| crystal | space group | functional | remark | formation energy [eV/atom] | measured |
|---|---|---|---|---|---|
| SrMg2Sb2O8 | R-3 | PBEsol+D3(BJ) | - | -2.01 | - |
| InGa2B2Sb5 | R3m | optB88-vdW | doubtful: it includes the strain energy of another functional's geometry | 0.28 | - |
| Ca3In2Ge | Cmmm | BEEF-vdW | - | -0.49 | - |
| gamma-CuBr | - | LDA | - | -0.47 | formation enthalpy = -104.6 kJ/mol (sphalerite) |
| TiNb3S8 | C2/m | r²SCAN | doubtful: it includes the strain energy of another functional's geometry | -1.27 | - |
| B5P3AsSb | R3m | r2SCAN+rVV10 | - | -0.15 | - |
| KRb3Cl4F4 | Amm2 | GGA-PBEsol | - | -1.87 | - |
| VNb2CN2 | I4/mmm | GGA-PBEsol | - | -0.96 | - |
| Pt2Se3S | P2/m | HSE06+D3(BJ) | doubtful: it includes the strain energy of another functional's geometry | -0.38 | - |
| Mg3Y6AlIn2 | Immm | r²SCAN | - | -0.40 | - |
| Al2Se2Te | Immm | GGA-PBEsol | - | -0.56 | - |
| V2MoRh | P4/mmm | RPA@r2SCAN | - | -0.26 | - |
| LaHCl2 | P63/mmc | LDA | - | -2.04 | - |
| MgSr2Zn | P4/mmm | HSE | - | -0.09 | - |
| NbZrCGe | P-6m2 | MACE-MPA-0 (machine-learned potential) | - | -0.70 | - |
| CsPbI3 | I4/mcm | HSE | - | -1.21 | CsPbI3 (Pnma): formation enthalpy = -538.9 kJ/mol (solution calorimetry in DMSO) |
| TiFe2Co2Au | Imm2 | r2SCAN+rVV10 | doubtful | -0.19 | - |
| La2Ir2Ag | Immm | SCAN | doubtful: it includes the strain energy of another functional's geometry | -0.63 | - |
| SrZn2AlSi | I4mm | r²SCAN | - | -0.33 | - |
| RbK2P | Fm-3m | LDA | - | -0.25 | - |
| CdNbCu4 | F-43m | r2SCAN-L | - | 0.12 | - |
| Ag3In2 | P-3m1 | HSE | doubtful: it includes the strain energy of another functional's geometry | -0.03 | - |
| BaPdO3 | P6_3/mmc | vdW-DF-C09 | - | -1.86 | - |
| ZrTaMo2Ge2 | P4mm | optB86b-vdW | doubtful: it includes the strain energy of another functional's geometry | -0.35 | - |